{"formula": "Zr3IrCoNiAl3", "sg": "P-62m", "xc": "vdW-DF-C09", "remark": "doubtful: it includes the strain energy of another functional's geometry", "formation energy per atom [eV per atom]": -0.74}
{"formula": "WMoIrCu", "sg": "Pmm2", "xc": "PET-OMat-S (machine-learned potential)", "shear modulus (VRH average) [GPa]": 93.82, "Young's modulus E in the Hill approximation [GPa]": 250.9, "Poisson's ratio (Voigt–Reuss–Hill average)": 0.337, "aggregate compressional wave velocity VP [km s⁻¹]": 5.001, "isotropic aggregate VS [km s⁻¹]": 2.479, "ΘD (elastic) [K]": 339.2}
{"formula": "YScGaN3", "sg": "Imm2", "xc": "PET-OMAD-S+D3(BJ) (machine-learned potential)", "lowest optical phonon frequency at Γ (imaginary shown as negative) [cm^-1]": -147.9}
{"formula": "ordered Hf0.25Zr0.25Ti0.5CuSi2", "sg": "I4mm", "case": "[110]–[001] shear strain: +4.5%", "xc": "MVS", "density of electronic states g(E) within roughly 0.4 eV on either side of the Fermi level [states/eV per atom]": 0.384}
{"formula": "Si2C3", "sg": "C2/m", "case": "under uniaxial strain of +2% in the [100] direction, other dimensions fixed", "xc": "PBEsol+D3(BJ)", "hole effective mass mh* harmonically averaged over directions [m0]": 0.436, "strain energy per atom [meV atom⁻¹]": 5.517, "uniaxial stress (tension positive) [GPa]": 8.746}
{"formula": "MgSr", "sg": "Pm-3m", "xc": "DFT-PBEsol", "elastic stiffness c44 [GPa]": 20.95, "aggregate compressional wave velocity VP [km s⁻¹]": 3.839, "isotropic aggregate VS [km s⁻¹]": 2.246, "ΘD (elastic) [K]": 226.2}
{"formula": "NbCrPt6", "sg": "P-6m2", "xc": "MACE-MPA-0 (machine-learned potential)", "elastic stiffness c44 [GPa]": 60.40, "Poisson's ratio (Voigt–Reuss–Hill average)": 0.341, "aggregate compressional wave velocity VP [km s⁻¹]": 4.429, "isotropic aggregate VS [km s⁻¹]": 2.177, "ΘD (elastic) [K]": 291.7}
{"formula": "wurtzite-derived Mg2PN3", "xc": "PBE0", "calculated band-gap energy [eV]": 5.86, "experiment": "band gap 5.0 eV (powder, diffuse reflectance)"}
{"formula": "ordered Mg0.2Cd0.8Se0.2Te0.8", "sg": "R3m", "xc": "DFT (LDA)", "electron band mass [m0]": 0.06}
{"formula": "Na2MnSiSe4", "sg": "P-4", "case": "+0.5% (100) biaxial strain", "xc": "DFT-PBEsol", "V/N [A^3/atom]": 25.5}
{"formula": "Ti7Cu", "sg": "I4/mmm", "xc": "PET-OMat-S (machine-learned potential)", "lowest optical phonon frequency at Γ (imaginary shown as negative) [cm^-1]": 101.1}
{"formula": "Ir4In3Sn3", "sg": "P2/m", "xc": "PET-MAD-S 1.6 (machine-learned potential)", "formation energy per atom [eV per atom]": -0.22}
{"formula": "AgIn6Bi", "sg": "P4/mmm", "xc": "MACE-MPA-0 (machine-learned potential)", "remark": "doubtful: it relaxed to a cell whose proportions differ from the given one's by over 8%; without LO-TO splitting", "ω_max(Γ) [cm^-1]": 102}
{"formula": "ordered Al0.8Ga0.2P", "sg": "I-4", "case": "keeping the Al4GaAs5 lattice", "xc": "DFT-PBEsol", "ΘD (elastic) [K]": 491.6}
{"formula": "β-Li3TaO4", "xc": "DFT-r2SCAN", "remark": "doubtful: the cell isn't fully relaxed", "hole effective mass mh* harmonically averaged over directions [m0]": 1.870}
{"formula": "Sc2S", "sg": "P-3m1", "xc": "r²SCAN+rVV10", "V/N [A^3/atom]": 20.7}